* rhombohedral Ba4 Cl1 F1 N2 [R-3m, No. 166]: PBEsol0 average volume per atom 24.4 Å^3/atom
* Sb2Se3 [R-3c]: PBEsol average volume per atom 29.0 Å^3/atom [measured: Sb2Se3 (Pnma): volume = 27.09 Å³/atom (diffraction)]
* orthorhombic Au2 Nb3 Ta1 [Amm2, No. 38]: PET-OMAD-S (machine-learned potential) average volume per atom 17.2 Å^3/atom
* TaRhRu [P63/mmc]: HSE06 average volume per atom 14.9 Å^3/atom
* MgO [Fm-3m], +1% uniaxial strain along [001]: LDA average volume per atom 9.1 Å^3/atom [measured: unstrained MgO (Fm-3m): volume = 9.35 Å³/atom (300 K, diffraction)]
* cubic I1 O1 Rb3 [Pm-3m, No. 221]: r2SCAN average volume per atom 34.8 Å^3/atom
* triclinic Cu1 F6 Sn1 [P-1, No. 2], -1.5% uniaxial strain along [010]: PBEsol average volume per atom 13.4 Å^3/atom [measured: unstrained Cu1 F6 Sn1 (P-1): volume = 13.44 Å³/atom (diffraction)]
* δ-molybdenum mononitride [P63mc, No. 186]: PBEsol average volume per atom 9.8 Å^3/atom [measured: volume = 10.01 Å³/atom (diffraction)]
* cubic Al2 La6 O1 [Fm-3m, No. 225], -0.75% uniaxial strain along [110]: PBEsol average volume per atom 27.1 Å^3/atom
* tetragonal Ag2 Nb3 [I4/mmm, No. 139]: MACE-MPA-0 (machine-learned potential) average volume per atom 18.2 Å^3/atom
* orthorhombic Pd2 Ta1 [Immm, No. 71], -0.75% uniaxial strain along [001]: r2SCAN average volume per atom 15.5 Å^3/atom [measured: unstrained Pd2 Ta1 (Immm): volume = 15.36 Å³/atom (diffraction)]
* Sc2GaN3 [Immm]: SG4 average volume per atom 10.7 Å^3/atom
* trigonal C1 Si5 [P3m1, No. 156]: r2SCAN average volume per atom 16.8 Å^3/atom
* InAl4PAs4 [R3m], +2% biaxial strain in the (0001) plane: PET-OMat-S+D3(BJ) (machine-learned potential) average volume per atom 24.0 Å^3/atom
* orthorhombic Rh1 Ta1 Zr2 [Cmmm, No. 65]: PET-MAD-S 1.6 (machine-learned potential) average volume per atom 19.0 Å^3/atom
* triclinic Br3 I1 Nb2 O2 [P1, No. 1], +2% uniaxial strain along [010]: rVV10 average volume per atom 24.5 Å^3/atom
* Mg3HgS3Se [Cm]: vdW-DF3-opt1 average volume per atom 24.1 Å^3/atom
* tetragonal Co1 Nb4 Pd1 Ti6 [I4/mmm, No. 139]: MACE-MPA-0 (machine-learned potential) average volume per atom 16.6 Å^3/atom
* tetragonal Au3 Zn1 [I4/mmm, No. 139]: vdW-DF-C09 average volume per atom 16.3 Å^3/atom [measured: Au3 Zn1 (Cmce): volume = 16.26 Å³/atom (diffraction)]
* KRb3F8 [Immm]: PET-MAD-S 1.6 (machine-learned potential) average volume per atom 18.4 Å^3/atom
* In3GaSe2S2 [R3m], +2% biaxial strain in the (0001) plane: rev-vdW-DF2 average volume per atom 27.6 Å^3/atom
* cubic Co4 Ga1 Y1 [F-43m, No. 216], -1% uniaxial strain along [001]: r2SCAN average volume per atom 14.0 Å^3/atom
* monoclinic Co2 Fe1 La1 [C2/m, No. 12]: r2SCAN average volume per atom 18.4 Å^3/atom
* cubic Nb1 Rh1 Sb1 [F-43m, No. 216]: PBEsol average volume per atom 19.3 Å^3/atom